Computed values

PtTaS4 (C2/m) by PET-OMat-S (machine-learned potential) (remark: doubtful: it includes the strain energy of another functional's geometry) → E_f -0.6 eV atom⁻¹
CaSe2 (I4/mmm), uniaxially strained by +3% along [001] by PBE+D3(BJ) → unit cell dimension a 3.904 Å, c lattice constant 10.20 Å, ρ 4.232 g cm⁻³, mean distance to the closest neighbouring atom 2.649 Å, shortest Se–neighbor distance in the first coordination shell 2.462 Å, largest Se–ligand distance in the first coordination shell 2.462 Å
BN (P-6m2), -1% biaxial strain in the (0001) plane by rev-vdW-DF2 → ε_zz (z normal to the (0001) plane) -0.122 %
Ge2SSe (R-3m) by PET-OMat-S (machine-learned potential) → volume per atom 21 Å3/atom
Ge4SSe2Te (Pm), (001) biaxial strain, ε = -1% by r2SCAN+rVV10 → calculated band gap 0.4 eV
AlB2P3 (P3m1) by r²SCAN → calculated band gap 0.5 eV
Fe4NiCo3 (Im-3m), -4.5% [001] uniaxial strain, lateral dimensions fixed by PBE → net magnetic moment μ 2.1 μB per atom
HfN (P63/mmc), -3% biaxial strain in the (0001) plane, other dimensions held by LDA (remark: doubtful) → average Fermi velocity 5.268 10⁵ m/s
SnTiSr2O6 (Fm-3m) by PBEsol → volume per atom 13 Å3/atom
SnHfS4 (Imma) by r²SCAN → electron effective mass m* 0.24 mₑ
Ti3MoSe4Te4 (P3m1) by rev-vdW-DF2 → ρ 6.149 g cm⁻³, mean distance to the closest neighbouring atom 2.651 Å, unit cell dimension a 3.535 Å, c lattice constant 26.60 Å, ⟨d_NN⟩ (Ti site, 6-fold coordination) 2.674 Å
monoclinic silver(I) carbonate by PBEsol → unit cell dimension a 3.140 Å, unit-cell edge length b 9.584 Å, c lattice constant 4.948 Å, ρ 6.180 g cm⁻³, mean distance to the closest neighbouring atom 1.587 Å, β (conventional cell) 95.71 °; vs observed: a = 4.852, b = 9.549, c = 3.254 Å (295 K, synchrotron X-ray powder diffraction, on the paper's own axes), density 6.08 g/cm³ (298 K)
Pt3NiSi4 (Pm), +2% biaxial strain in the (010) plane by LAK → electronic density of states near the Fermi level (within about 0.2 eV) 0.279 states/eV per atom
Zn2CdO3 (Imm2) by PET-MAD-S 1.6 (machine-learned potential) → volume per atom 13 Å3/atom
cubic perovskite NbSrO3, uniaxially strained by -1.5% along [110] by PBE (remark: doubtful) → electronic density of states near the Fermi level (within about 0.2 eV) 0.250 states/eV per atom
α-Si3N4 (P31c), -0.5% uniaxial strain along [11-20] by GFN1-xTB (tight binding) (remark: doubtful) → directionally averaged hole effective mass (harmonic mean) 2.494 mₑ
In4Sb3P (P-43m) by MACE-MPA-0 (machine-learned potential) → calculated Vickers hardness (empirical relation) 2.701 GPa, polycrystalline longitudinal sound velocity 3.584 km/s, speed of sound (shear waves, polycrystal) 1.838 km/s, Θ_D (elastic) 190.1 K
calcium titanium oxide (P4mm) by PBEsol (remark: without LO-TO splitting) → highest-frequency Γ mode without LO–TO splitting 652 cm⁻¹
ZnNiZr2Ge2 (Immm), (010) biaxial strain, ε = -0.8% by PET-MAD-S 1.6 (machine-learned potential) → energy difference ΔE with respect to the unstrained lattice 1.734 meV atom⁻¹, average in-plane stress (tensile positive) -2.037 GPa
cubic diamond (carbon), (001) biaxial strain, ε = -1% by MACE-MPA-0 (machine-learned potential) → volume per atom 6 Å3/atom; vs observed: unstrained C (Fd-3m): volume 5.67 Å³/atom (293 K, diffraction)
SnTiPb2O6 (P4/mmm) by SevenNet-l3i5+D3(BJ) (machine-learned potential) → VRH shear modulus G 85.18 GPa, Hill Young's modulus E_H 217.1 GPa, second-order elastic constant C11 280.3 GPa, second-order elastic constant C12 95.08 GPa, second-order elastic constant C13 100.5 GPa, second-order elastic constant C33 289.8 GPa
Bi2Te2Se, sheet, +1.6% biaxial strain in its plane by PBEsol → directionally averaged hole effective mass (harmonic mean) 0.574 mₑ, energy difference ΔE with respect to the unstrained lattice 3.698 meV atom⁻¹, average in-plane stress (tensile positive) 1.170 N/m
VTa2C3 (Immm), (100) biaxial strain, ε = -0.75% by LDA → electronic density of states near the Fermi level (within about 0.2 eV) 0.411 states/eV per atom, energy difference ΔE with respect to the unstrained lattice 2.883 meV atom⁻¹, average in-plane stress (tensile positive) -5.509 GPa
PbIBr (P4/nmm) by PBE → volume per atom 38 Å3/atom